Simulation summary

Formula & Symmetry & Case & Theory & Remark & Result & lab value \\
\hline
monoclinic PtSbAs & #14 & (001) slab, 12.5 Å slab & HISS & doubtful: it includes the strain energy of another functional's geometry & surface energy γ 0.9 J/m² & - \\
tetragonal In$_8$CuAg$_3$ & #89 & Ag$_{i}^{0}$, supercell of 24 atoms & N12 & - & electronic DOS in a window of about ±0.4 eV centered on the Fermi energy 0.350 states/eV per atom & - \\
rhombohedral RuScSr$_2$O$_6$ & #148 & V$_{O}^{0}$, supercell of 30 atoms & HSE & not the ground state & calculated widest band gap in the vicinity of the Fermi level 0.657 eV; calculated energy separation between the highest filled and lowest empty states 0.052 eV; net spin magnetisation per cell 7 Bohr magnetons; largest local magnetic moment (spin contribution) 1.697 Bohr magnetons & - \\
Zn2SnSe4 & P-42m & neutral Zn interstitial, 28-atom cell & DSH & - & calculated widest band gap in the vicinity of the Fermi level 0.675 eV & - \\
monoclinic AsP & #11 & 2D sheet, 4-layer & r²SCAN+D4 & - & cleaving energy 0.2 J/m² & - \\
Pd4Au3 & - & (001) film, about 10 Å thick ({110} on the underlying cubic axes), with Ag for the outermost Pd & GGA-PBEsol & - & mean distance to the closest neighbouring atom 2.786 Å; height difference Δz between the highest and lowest atoms 8.495 Å; nearest-neighbour distance from a substitution site to the rest of the slab 2.777 Å & - \\
orthorhombic CoZr$_3$ & #63 & - & HSE & - & volume per atom 20 Å³/atom & volume 19.83 Å³/atom (diffraction) \\
hexagonal Ag$_3$Cu$_3$La$_2$Sr & #189 & - & HSE & - & electronic DOS in a window of about ±0.4 eV centered on the Fermi energy 0.524 states/eV per atom & - \\
rock-salt PbTe & - & Re$_{Pb}$, dopant: Re, 3.7% & r²SCAN & doubtful: the moment doesn't fit the electron count, so bands are partly filled on this k-mesh & net spin magnetisation per cell 1.43 Bohr magnetons; largest local magnetic moment (spin contribution) 1.100 Bohr magnetons & - \\
orthorhombic GaCu$_8$Ge$_2$ & #71 & - & HSE & - & electronic DOS in a window of about ±0.4 eV centered on the Fermi energy 0.222 states/eV per atom & - \\
PtSn4 & P4/nbm & (101) surface, 8.5 Å film & PET-OMAD-S (machine-learned potential) & - & surface energy γ 0.7 J/m² & - \\
monoclinic CrTl$_2$AgCl$_6$ & #12 & - & HSE & - & calculated widest band gap in the vicinity of the Fermi level 2.829 eV; calculated energy separation between the highest filled and lowest empty states 2.829 eV; largest local magnetic moment (spin contribution) 2.891 Bohr magnetons & - \\
orthorhombic GaAl$_5$Hf$_2$ & #21 & - & HSE & doubtful: it includes the strain energy of another functional's geometry & energy of mixing ΔE$_{mix}$ (reference states: HfGa$_3$ and HfAl$_3$, both in space group I4/mmm) 3.244 meV/atom & - \\
Co$_5$Te$_6$ & - & (10$\bar{1}$1) slab, film thickness ~11 Å & r²SCAN & - & electronic DOS in a window of about ±0.2 eV centered on the Fermi energy 0.780 states/eV per atom & - \\
orthorhombic Ga$_2$In$_3$P$_2$As$_3$ & #44 & Sn$_{Ga}$ (next to 4 As), site fraction 1/6 & r²SCAN & - & unit-cell parameter a 4.171 Å; lattice parameter b 4.169 Å; c-axis lattice parameter 29.52 Å; average bond length at the dopant site (4 nearest neighbors) 2.667 Å; volume change per atom 2.542 % & - \\
trigonal Ac$_2$PH$_2$Br & #164 & O$_{i}^{0}$, 24-atom simulation cell, with respect to the elemental phases & SevenNet-0 (machine-learned potential) & - & formation energy E$_f$ -3.6 eV & - \\
orthorhombic Al$_2$GaB$_2$P$_5$ & #44 & - & TM & doubtful & electron band mass 0.36 m_e & - \\
trigonal Ta$_2$ZrSiC$_4$ & #156 & Hf$_{Zr}$, site fraction 1/4 & r²SCAN+SOC & - & substitutional energy -0.1 eV & - \\
tetragonal ZnCN$_2$ & #122 & (110) slab, 12.4 Å slab & EV93 & - & VBM depth below vacuum 5.6 eV & - \\
Ag5Al & Cmmm & (010) surface, 6.0 Å film & HISS & doubtful & E$_{vac}$ − E$_F$ 4.3 eV & - \\
hexagonal Sc$_2$MgB$_6$ & #191 & (10$\bar{1}$0) slab, 14.0 Å slab & vdW-DF-cx & - & electronic DOS in a window of about ±0.2 eV centered on the Fermi energy 0.238 states/eV per atom & - \\
trigonal Zr$_3$Se$_2$Te$_4$ & #164 & Bi$_{Zr}$ (next to 6 Te), site fraction 1/12 & rVV10 & - & electronic DOS in a window of about ±0.4 eV centered on the Fermi energy 0.343 states/eV per atom & - \\
monoclinic Tl$_2$NaKO$_2$ & #8 & - & HSE & - & calculated E$_g$ 1.7 eV & - \\
La2NiGa6 & Fm-3m & - & SevenNet-0 (machine-learned potential) & - & volume per atom 20 Å³/atom & - \\
orthorhombic AlGa$_3$N$_2$P$_2$ & #38 & Pb$_{Al}$, site fraction 1/4 & HSE & doubtful: it includes the strain energy of another functional's geometry & substitutional energy 3.7 eV & - \\
tetragonal Ni$_2$Pd$_2$Pt$_4$FeMn$_{11}$ & #107 & - & PET-OMat-S (machine-learned potential) & doubtful: it relaxed to a cell whose proportions differ from the given one's by over 8% & enthalpy of formation -0.2 eV atom⁻¹ & - \\
tetragonal Ga$_2$NiRh$_3$ & #123 & - & PET-OMat-S (machine-learned potential) & without LO-TO splitting & ω$_{max}$(Γ) 221 cm-1 & - \\
cubic Co$_2$Sc & #227 & - & r²SCAN & - & unit-cell parameter a 6.891 Å & a = 6.928 Å (MgCu2 type) \\
rhombohedral CoRh$_4$ & #166 & (11$\bar{2}$0) slab, 6.6 Å slab & r²SCAN & - & E$_{vac}$ − E$_F$ 4.4 eV & - \\
rhombohedral NbZr$_2$HfN$_4$ & #166 & (11$\bar{2}$0) slab, 4.8 Å slab & TM & doubtful: it includes the strain energy of another functional's geometry & surface energy γ 3.0 J/m² & - \\
rhombohedral HfS$_2$ & #166 & 2D sheet, 1 layer thick & GW (G0W0 from HSE06) & - & calculated minimum direct band gap 3.989 eV & - \\
Pb2Sn2SeTe3 & C2/m & (010) surface, 11.1 Å film & PET-OMat-S (machine-learned potential) & - & surface energy γ 0.3 J/m² & - \\